Q: What does HSE06+D3(BJ) give for C4H20B4I2N2O6 (space group P-1) (at 3 GPa) (remark: doubtful)?
A: The harmonic mean of the directional hole effective masses is 7.995 mₑ.

Q: What does PBEsol give for HfZr2Co9 (space group R-3m) (-1% biaxial strain in the (0001) plane)?
A: The density of electronic states g(E) within roughly 0.4 eV on either side of the Fermi level is 1.461 states/eV per atom, the strain energy is 3.476 meV/atom and the mean biaxial stress (tension positive) is -4.712 GPa.

Task: estimate the optPBE-vdW result for PdSe2 (space group Pa-3).
Answer: shear sound speed (polycrystalline) 1.571 km s⁻¹ and elastic-constant Debye temperature TD 192.0 K

Q: What does r²SCAN give for Ba2MgS3 (space group P-3m1)?
A: The mean atomic volume is 27.3 Å^3/atom.

Task: estimate the BEEF-vdW result for Mg2InN (space group R-3m).
Answer: theoretical band-gap energy 0.00 eV

Q: What does PBEsol give for YbMnSb2 (space group P4/nmm) (spins up-up-down-down) (remark: 4f moments left out)?
A: The density of electronic states g(E) within roughly 0.4 eV on either side of the Fermi level is 0.594 states/eV per atom, the largest local spin magnetic moment μ_spin is 3.102 μ_B and the energy relative to the ferromagnetically initialized state is -75.96 meV per Mn atom.
Experiment gives YbMnSb2 (orthorhombic Pnma) an ordered moment of 3.17 μB (single crystal, for Mn, single-crystal neutron diffraction).

Task: estimate the PBEsol result for MnP-type VS (-1.6% biaxial strain in the (010) plane).
Answer: theoretical band-gap energy 0.00 eV

Task: estimate the SOGGA result for SrGeF6 (space group R-3m).
Answer: ⟨ε∞⟩ 2.340, mean long-wavelength refractive index 1.530 and birefringence (ne − no) 0.035

Task: estimate the PET-OMat-S (machine-learned potential) result for LaPt4AuGa2 (space group R-3m) (remark: without LO-TO splitting).
Answer: highest phonon wavenumber at q = 0 (without LO–TO splitting) 207 cm^-1

Q: What does r²SCAN give for TaV4W5 (space group P4/mmm)?
A: The C33 is 379.5 GPa, the C44 is 37.38 GPa, the isotropic Poisson ratio (VRH) is 0.399, the longitudinal sound speed in the polycrystalline material is 4.777 km s⁻¹, the shear sound speed (polycrystalline) is 1.955 km s⁻¹ and the elastic-constant Debye temperature TD is 267.7 K.

Q: What does r²SCAN give for MgGeO3 (space group P2_1/m) (-1.5% uniaxial strain along [010])?
A: The average electron effective mass is 0.39 mₑ.

Task: estimate the PET-OMat-S (machine-learned potential) result for WCuNi6 (space group P4/mmm).
Answer: C44 125.8 GPa, isotropic Poisson ratio (VRH) 0.312, longitudinal sound speed in the polycrystalline material 5.492 km s⁻¹, shear sound speed (polycrystalline) 2.870 km s⁻¹ and elastic-constant Debye temperature TD 424.2 K

Q: What does PBEsol+SOC give for FePd8 (space group I4/mmm)?
A: The density of electronic states g(E) within roughly 0.2 eV on either side of the Fermi level is 1.064 states/eV per atom, the largest local spin magnetic moment μ_spin is 3.282 μ_B and the max. abs. orbital moment on a single atom is 0.056 μ_B.

Task: estimate the PBEsol+D3 result for InAl5P2As4 (space group Cm) (remark: doubtful).
Answer: average electron effective mass 0.31 mₑ

Q: What does r2SCAN+D4 give for demicheleite-(Cl) (BiSCl) (space group Pnma)?
A: The harmonic mean of the directional hole effective masses is 0.821 mₑ.

Task: estimate the r²SCAN result for cubic perovskite BaNiO3 (on the lattice of SrNiO3) (remark: doubtful).
Answer: total magnetic moment per atom 0.27 μB per atom

Q: What does r2SCAN+rVV10 give for Pb3CdSe4 (space group R-3m)?
A: The E_f is -0.67 eV per atom.

Task: estimate the r²SCAN result for Ti2Mo2Ru (space group I4/mmm) (+2.4% uniaxial strain along [100]).
Answer: density of electronic states g(E) within roughly 0.2 eV on either side of the Fermi level 0.491 states/eV per atom, strain energy 9.202 meV/atom and uniaxial stress σ (positive in tension) 8.424 GPa

Task: estimate the r²SCAN result for TiAu4 (space group Pnma) (+1.5% biaxial strain in the (001) plane, other dimensions held) (remark: doubtful).
Answer: strain energy 7.873 meV/atom

Q: What does r²SCAN give for Rb4BeAsP (space group R3m)?
A: The mean atomic volume is 37.4 Å^3/atom.

Task: estimate the MACE-MPA-0 (machine-learned potential) result for Ca3Mn2CoRu3As6 (space group F222) (remark: without LO-TO splitting).
Answer: highest phonon wavenumber at q = 0 (without LO–TO splitting) 251 cm^-1

Q: What does MACE-MPA-0+D3(BJ) (machine-learned potential) give for YTlB2O6 (space group R-3)?
A: The Voigt–Reuss–Hill shear modulus is 46.64 GPa, the Hill-averaged Young's modulus is 124.8 GPa, the C11 is 230.4 GPa, the C12 is 113.0 GPa, the C13 is 93.28 GPa and the C33 is 142.7 GPa.

Q: What does HSE06 give for GeBi2Te4 (space group R-3m) (-3.6% uniaxial strain along [11-20])?
A: The theoretical band-gap energy is 0.94 eV.
Experiment gives unstrained GeBi2Te4 (trigonal, R-3m) a band gap of 0.19 eV.

Q: What does GFN1-xTB (tight binding) give for Ga4AlBAs6 (space group P3m1)?
A: The softest optical mode frequency at q = 0 (negative if unstable) is 31.60 cm^-1.

Q: What does r²SCAN give for Pt5Co2Sn (space group I4/mmm) (on the lattice of Ni5Co2Sn)?
A: The density of electronic states g(E) within roughly 0.2 eV on either side of the Fermi level is 0.443 states/eV per atom, the spin polarisation in the vicinity of the Fermi level is -31.56 %, the Voigt–Reuss–Hill shear modulus is 206.4 GPa, the Hill-averaged Young's modulus is 561.6 GPa, the C11 is 887.0 GPa and the C12 is 657.5 GPa.

Q: What does LAK give for BaNa6Sb (space group R-3m) (remark: doubtful: it includes the strain energy of another functional's geometry)?
A: The E_f is -0.15 eV per atom.

Q: What does PBEsol give for Fe2CoB2 (space group Immm) (at 15 GPa)?
A: The density of electronic states g(E) within roughly 0.2 eV on either side of the Fermi level is 0.761 states/eV per atom, the spin polarisation in the vicinity of the Fermi level is -27.40 %, the largest local spin magnetic moment μ_spin is 1.510 μ_B, the spin-orbit-induced magnetic anisotropy energy (positive for an easy axis) is -0.055 meV/atom, the K_MCA (> 0 for an easy axis) is -1.103 MJ/m³ and the orbital moment of the most magnetic element is 0.029 μ_B.

Q: What does MACE-MPA-0 (machine-learned potential) give for SrAuGa6 (space group P4/mmm)?
A: The K0 is 57 GPa.

Q: What does r²SCAN give for ZrTaNbSb (space group I4/mmm)?
A: The density of electronic states g(E) within roughly 0.2 eV on either side of the Fermi level is 0.637 states/eV per atom.

Q: What does r²SCAN give for Cr2W5 (space group C2/m) (-1.2% biaxial strain in the (010) plane)?
A: The unit-cell edge length a is 9.630 angstrom, the b is 3.121 angstrom, the unit-cell parameter c is 6.833 angstrom, the density ρ is 16.73 g/cc, the average nearest-neighbor distance ⟨dNN⟩ is 2.636 angstrom and the distance from tungsten to the closest atom in its first coordination shell is 2.623 angstrom.

Task: estimate the SevenNet-l3i5 (machine-learned potential) result for Ru3RhNiAl5 (space group P4mm).
Answer: C44 40.05 GPa, isotropic Poisson ratio (VRH) 0.373, longitudinal sound speed in the polycrystalline material 5.918 km s⁻¹, shear sound speed (polycrystalline) 2.661 km s⁻¹ and elastic-constant Debye temperature TD 376.5 K

Task: estimate the PBEsol result for Mg2MnSe3 (space group Imm2).
Answer: Voigt–Reuss–Hill shear modulus 14.23 GPa, Hill-averaged Young's modulus 39.02 GPa, largest local spin magnetic moment μ_spin 4.245 μ_B, spin-orbit-induced magnetic anisotropy energy (positive for an easy axis) -0.013 meV/atom, K_MCA (> 0 for an easy axis) -0.079 MJ/m³ and orbital moment of the most magnetic element 0.011 μ_B